{"compound": "AlIn3NSb3", "space_group": "No. 160", "system": "+2.4% (0001) biaxial strain", "method": "GGA-PBEsol", "cell length a [Å]": 8.688, "lattice parameter c [Å]": 10.21, "crystal density [g/cm^3]": 5.605, "mean distance to the closest neighbouring atom [Å]": 2.341, "min. In–1NN distance [Å]": 2.288, "maximum first-shell In–neighbour separation r_max [Å]": 2.288}
{"compound": "SnMoS4", "space_group": "No. 187", "method": "PBE+D3(BJ)", "remark": "doubtful: the cell is unstable against strain in DFT", "stiffness matrix element C11 [GPa]": 183.0, "stiffness matrix element C12 [GPa]": 57.16, "stiffness matrix element C13 [GPa]": 9.43, "stiffness matrix element C33 [GPa]": 49.26, "stiffness matrix element C44 [GPa]": -5.75}
{"compound": "Ba2HfZrO6", "space_group": "Fm-3m", "system": "+1.5% uniaxial strain along [110]", "method": "GGA-PBE", "E_strain [meV/atom]": 2.304, "axial stress under uniaxial loading (tensile positive) [GPa]": 3.435}
{"compound": "MnSbO3", "space_group": "No. 15", "system": "ferromagnetically ordered", "method": "HSE", "max. atomic spin moment m_s [μB]": 3.917}
{"compound": "NbMoN2", "space_group": "No. 156", "method": "SevenNet-l3i5 (machine-learned potential)", "formation energy from the elements [eV atom⁻¹]": -0.7}
{"compound": "Ba4AlFeNb2O12", "space_group": "Amm2", "system": "+4.5% uniaxial strain along [010]", "method": "vdW-DF-cx", "max. atomic spin moment m_s [μB]": 3.876}
{"compound": "Ag4AlVO6", "space_group": "F222", "system": "+1% uniaxial strain along [010]", "method": "GGA-PBE", "E_strain [meV/atom]": 0.141, "axial stress under uniaxial loading (tensile positive) [GPa]": 0.518}
{"compound": "Cd2STe", "space_group": "No. 186", "method": "GGA-PBEsol", "mean atomic volume [Å³/atom]": 29}
{"compound": "cubic BaTiO3", "space_group": "Pm-3m", "system": "+3.6% shear strain between [001] and [110]", "method": "GW (G0W0 from PBE)", "computed E_g^dir [eV]": 2.982, "experiment": "unstrained BaTiO3 (Pm-3m): band gap = 3.41 eV (thermal gap from high-temperature equilibrium conductivity (above 600 C), conductivity minimum vs PO2)"}
{"compound": "NbWSe4", "space_group": "P-6m2", "method": "vdW-DF-cx", "mean atomic volume [Å³/atom]": 21}
{"compound": "Li16Nb2N8O", "space_group": "No. 148", "system": "+0.8% (0001) biaxial strain", "method": "AM05", "computed bandgap energy [eV]": 3.4}
{"compound": "Li8VO6", "space_group": "No. 148", "method": "SCAN", "max. atomic spin moment m_s [μB]": 1.019}
{"compound": "Mg2Zn3O5", "space_group": "No. 44", "method": "r2SCAN+rVV10", "computed bandgap energy [eV]": 1.9, "experiment": "Zn0.6Mg0.4O (alloy, wurtzite, P63mc): optical gap = 4.35 eV (film, 298 K, approximate, excitonic absorption edge, barrier layers, optical transmittance)"}
{"compound": "MgCdCl2Br2", "space_group": "No. 8", "method": "PBE+D3(BJ)", "formation energy from the elements [eV atom⁻¹]": -1.5}
{"compound": "B20 FeSi", "system": "at 4 GPa", "method": "PET-OMAD-S (machine-learned potential)", "softest optical mode frequency at q = 0 (negative if unstable) [cm-1]": 202.9}
{"compound": "Al2SeS", "space_group": "No. 31", "system": "under uniaxial strain of -0.8% in the [100] direction", "method": "GGA-PBE", "E_strain [meV/atom]": 0.435, "axial stress under uniaxial loading (tensile positive) [GPa]": -0.656}
{"compound": "Ni5Ge3", "space_group": "No. 15", "method": "PW91", "mean atomic volume [Å³/atom]": 13}
{"compound": "YAlO3", "space_group": "R-3c", "method": "SevenNet-0 (machine-learned potential)", "mean atomic volume [Å³/atom]": 10, "experiment": "YAlO3 (P63/mmc): volume = 12.34 Å³/atom (diffraction)"}
{"compound": "GeBiSb3Te7", "space_group": "No. 156", "method": "PW91", "computed E_g^dir [eV]": 0.230}
{"compound": "AgCl", "space_group": "P63mc", "method": "GW (G0W0 from LDA)", "computed E_g^dir [eV]": 2.936, "experiment": "AgCl (phase not stated): smallest direct gap = 5.46 eV (4.2 K, exciton peak plus binding energy, optical absorption)"}
{"compound": "L12 Cu3Ag", "space_group": "Pm-3m", "system": "+2% biaxial strain in the (001) plane", "method": "LDA", "mean Fermi velocity ⟨v_F⟩ [10⁵ m/s]": 8.537}
{"compound": "V2O2Se", "space_group": "No. 109", "method": "GGA-PBEsol", "total magnetic moment per atom [μB/atom]": 0.5}
{"compound": "TeSnO4", "space_group": "No. 65", "method": "LDA+U", "computed bandgap energy [eV]": 0.6}
{"compound": "AuGaO2", "space_group": "No. 156", "method": "PBE+D3(BJ)", "crystal density [g/cm^3]": 9.174, "mean distance to the closest neighbouring atom [Å]": 1.963, "cell length a [Å]": 3.108, "lattice parameter c [Å]": 6.464, "Ga-site bond length averaged over the 4 nearest neighbours [Å]": 1.904}
{"compound": "KI3", "space_group": "I4/mmm", "method": "GGA-PBEsol", "formation energy from the elements [eV atom⁻¹]": -0.8, "experiment": "KI3 (phase not stated): formation enthalpy = -0.83 eV/atom (298 K)"}
{"compound": "β-Co", "method": "GGA-PBEsol", "mean atomic volume [Å³/atom]": 10, "experiment": "volume = 11.17 Å³/atom (diffraction)"}
{"compound": "TaNbC2", "space_group": "P-6", "system": "-2.4% biaxial strain in the (0001) plane, other dimensions held", "method": "GGA-PBEsol", "density of states N(E) averaged over approximately E_F ± 0.4 eV [states/eV per atom]": 0.503, "E_strain [meV/atom]": 25.13, "average in-plane normal stress (+ tensile, − compressive) [GPa]": -14.96}
{"compound": "CdHgSe2", "space_group": "No. 115", "system": "-1% (001) biaxial strain", "method": "WC", "softest optical mode frequency at q = 0 (negative if unstable) [cm-1]": 23.95}
{"compound": "CaSn", "space_group": "No. 63", "system": "under uniaxial strain of -1% in the [001] direction", "method": "WC", "remark": "doubtful", "mean Fermi velocity ⟨v_F⟩ [10⁵ m/s]": 4.171}
{"compound": "TaCoB2", "space_group": "Pnma", "method": "GGA-PBE", "max. atomic spin moment m_s [μB]": 0.000}
{"compound": "SiGa", "space_group": "No. 221", "method": "r²SCAN", "remark": "doubtful: it includes the strain energy of another functional's geometry", "formation energy from the elements [eV atom⁻¹]": 0.5}
{"compound": "GeSe", "system": "sheet, -1.5% biaxial strain in its plane", "method": "HSE", "computed bandgap energy [eV]": 1.0}